Simulation summary

Mg$_{6}$ZnS$_{7}$ (space group R-3m, no. 166), uniaxial strain ε = -2% along [0001] / PET-OMat-S+D3(BJ) (machine-learned potential) / energy relative to the unstrained cell 2.925 meV/atom / uniaxial stress, positive in tension -2.696 GPa
rock-salt YSb, under 4 GPa / LAK / theoretical band gap 0.00 eV
TiWN2 (space group R-3m), on the lattice of TiNbN2 / PBE / mean distance to the nearest neighbour 2.155 Å / mean distance from the W site to its 6 nearest neighbours 2.196 Å
Hf$_{3}$Co$_{3}$Ge$_{2}$Si (space group P2$_{1}$/m, no. 11) / PBE / formation energy -0.71 eV per atom
CsCu2Br3 (space group Cmcm) / revPBE / volume 35.9 Å³ per atom [experimental value: volume = 29.52 Å³/atom (diffraction)]
InGa$_{2}$AlO$_{6}$ (space group R3, no. 146), +0.75% (0001) biaxial strain / HSE06@PBE / theoretical smallest direct gap 3.962 eV
Au5Ag3Sn8 (space group P-3m1) / PBEsol / volume 22.4 Å³ per atom
ScTaO$_{4}$ (space group P-4m2, no. 115) / r2SCAN+D3(BJ) / hole mass (harmonic mean over directions) 1.240 m_e
LiPdGa$_{2}$ (space group Fm-3m, no. 225) / WC / density of states within about 0.2 eV of the Fermi level 0.251 states/eV per atom / mean Fermi velocity 10.34 10⁵ m/s
InBAl$_{2}$As$_{4}$ (space group Pm, no. 6) / rev-vdW-DF2 / theoretical smallest direct gap 0.545 eV
MgAl2CGe (space group P3m1), +1.2% uniaxial strain along [0001] / PBE / volume 15.8 Å³ per atom
TaMoC$_{2}$ (space group P-3m1, no. 164) / PBEsol (remark: without LO-TO splitting) / highest zone-center phonon frequency 671 cm⁻¹